Calculated properties

Calculations on Au2S (Pn-3m) (at 3 GPa) with HSE06 yield a computed Eg of 2.75 eV.
Calculations on ordered Mg0.75Cd0.25O (Cm) (at 2 GPa) with PBEsol yield an atomic volume of 12.1 Å3/atom.
Calculations on Cd2TiSnO6 (R3) (-0.8% biaxial strain in the (0001) plane) with r²SCAN yield a strain energy of 1.696 meV atom⁻¹ and an avg. in-plane stress (+ = tension) of -2.571 GPa.
Calculations on PdNi3Ge4 (Pm) (-1.6% biaxial strain in the (010) plane) with PBEsol yield an a of 5.371 Å, a b-axis lattice constant of 3.522 Å, a c-axis length of 5.773 Å, a density of 8.714 g cm⁻³, an average nearest-neighbor distance of 2.356 Å and a shortest center-to-vertex distance in the Ni coordination polyhedron of 2.291 Å.
Calculations on HfTa2C2Si (P3m1) with LAK yield an electronic density of states near the Fermi level (within about 0.2 eV) of 0.369 states/eV per atom.
Calculations on TiGe (F-43m) with PBE yield a computed Eg (direct) of 0.244 eV.
With SevenNet-l3i5 (machine-learned potential), we obtain for K2ReF4Cl2 (P4/mmm) (at 3 GPa) an atomic volume of 19.0 Å3/atom.
Calculations on ordered Ba0.5Sr0.5Si2 (P-3m1) with PBE+D4+U yield an atomic volume of 23.8 Å3/atom.
With r²SCAN, we obtain for NbAl2 (Fm-3m) an atomic volume of 20.2 Å3/atom.
Calculations on B2 CoGa (Pm-3m) (-3% biaxial strain in the (001) plane) with LAK yield an atomic volume of 11.8 Å3/atom. When unstrained CoGa (Pm-3m) is measured, the volume is 11.92 Å³/atom (diffraction).
With PBE0@PBE, we obtain for a sheet of Hf3S4Se2 (+0.5% uniaxial strain in its plane, at right angles to a shortest lattice vector) an ionization energy of 6.81 eV.
With PBEsol, we obtain for CdAs2 (I4_122) (remark: doubtful: the gap is so narrow that the bands may be inverted) a harmonic mean of the directional hole effective masses of 0.167 m₀. Experimentally, it has a hole mass of 0.094 m_e (along c, cyclotron resonance).
Calculations on La2Fe2Zn3Bi (Cmcm) with PBE yield a magnetic moment per atom of 0.48 Bohr magnetons per atom.
With MACE-MPA-0 (machine-learned potential), we obtain for AgCuCoSn (F-43m) (remark: without LO-TO splitting) a highest optical phonon frequency at Γ of 178 1/cm.
With GFN1-xTB (tight binding), we obtain for hcp Pd (P6_3/mmc) a softest optical mode frequency at q = 0 (negative if unstable) of 58.88 1/cm.
With PBE, we obtain for K3MoF6 (Fm-3m) (at 15 GPa) a maximum spin magnetic moment on a single atom of 2.419 μ_B.
With r²SCAN, we obtain for PbCuPF (P4/mmm) a bulk elastic modulus of 67 GPa.
With PBEsol, we obtain for Sc2MnGeTe5 (P3m1) a magnetic moment per atom of 0.55 Bohr magnetons per atom.
Calculations on Ca4PBiO (I4mm) (on the lattice of Ca4AsBiO) with r²SCAN (remark: without LO-TO splitting) yield a highest optical phonon frequency at Γ of 362 1/cm.
Calculations on In2AlP2As (Cm) (+1% uniaxial strain along [010]) with PBE0 yield a computed Eg (direct) of 2.498 eV.
With MACE-MPA-0 (machine-learned potential), we obtain for B5NP2As2 (R3m) (remark: without LO-TO splitting) a highest optical phonon frequency at Γ of 855 1/cm.
With HSE06@PBE, we obtain for SnC (P6_3mc) (-2.4% uniaxial strain along [1-100], other dimensions held) a computed Eg of 1.73 eV.
With PBE+D3(BJ), we obtain for ordered InSe0.75S0.25 (P3m1) (remark: without LO-TO splitting) a highest optical phonon frequency at Γ of 261 1/cm.
With PBE, we obtain for Fe4Co2PtNi (C2/m) a computed Eg of 0.00 eV.